At the r²SCAN level, a neutral Cd antisite on the Zn site (site 3 of 6) in Zn6CdSe7 (R3m) (42-atom cell) shows a computed largest energy gap near the Fermi level of 1.446 eV and a computed HOMO-LUMO energy gap ΔE_HL of 1.446 eV.
According to r²SCAN, an As-on-N substitution in beta-strontium cyanamide (1 in 16) has a ΔE_sub of 2.83 eV.
At the PBEsol level, MgCoGa2 (P21/c) (remark: without LO-TO splitting) shows a highest phonon wavenumber at q = 0 (without LO–TO splitting) of 295 cm⁻¹.
According to r²SCAN+rVV10, PbClBr(1 1 0) (Pnma) (7.8 Å film) has an ionization potential of 6.96 eV.
According to HISS, ordered In0.25Al0.75P(0 1 0) (Cm) (7.9 Å film) (remark: doubtful: it includes the strain energy of another functional's geometry) has an E_surf of 0.87 J/m^2.
According to HSE06, a neutral Te vacancy (site 2 of 2) in La8Ge3AsTe4 (R-3m) (32-atom cell) has a DOS near E_F (about ±0.4 eV) of 0.321 states/eV per atom.
At the DSH level, the neutral In self-interstitial in Al4In2P5Sb (P3m1) (36-atom cell) (remark: doubtful) shows a net spin magnetic moment per cell of 0.500 μ_B and a maximum local spin moment of 0.009 μ_B.
According to HSE06+D3(BJ), a neutral Sn vacancy (site 2 of 3) in Ti2Sn3SSe9 (P1) (30-atom cell, from the pure elements) (remark: doubtful: it includes the strain energy of another functional's geometry) has a formation energy E_f of 3.70 eV.
At the HSE06 level, B20 AlPt (P2_13) shows a DOS near E_F (about ±0.4 eV) of 0.191 states/eV per atom.
At the LDA level, a Si-on-As substitution (site 1 of 4) in GaIn5As4Sb2 (P3m1) (1 in 12) (remark: doubtful: it includes the strain energy of another functional's geometry) shows a ΔE_sub of 1.26 eV.
According to MACE-MPA-0 (machine-learned potential), BiHf4AsP2 (P-6m2) has a cell volume per atom of 20.1 Å³ per atom.
According to DD-RSH-CAM, TiSi7C8 (Cm) has a computed largest energy gap near the Fermi level of 2.709 eV and a computed HOMO-LUMO energy gap ΔE_HL of 2.709 eV.
According to r²SCAN, substitutional Cr (site 2 of 2) in 4H-germanium (P6_3/mmc) (1 in 32) (remark: doubtful: the moment doesn't fit the electron count, so bands are partly filled on this k-mesh) has a net spin magnetic moment per cell of 2.222 μ_B and a maximum local spin moment of 2.894 μ_B.
At the PBEsol level, a Hf-on-Au substitution in L12 CuAu3 (1 in 24) shows a ΔE_sub of -1.24 eV.
At the rVV10 level, a 2D sheet of titanium ditelluride (P6_3mc) (2 layers) (remark: doubtful: the result may have an error that comes from the set-up or the analysis) shows a workfunction of 5.03 eV. When TiTe2 (1T-CdI2 type, P-3m1) is measured, the work function is 5.5 eV ((001) face, very-low-energy electron diffraction).
According to PBEsol, an Ag-on-Cu substitution in Cu4Nb5Si4 (I4/m) (1 in 12) has a ΔE_sub of 0.93 eV.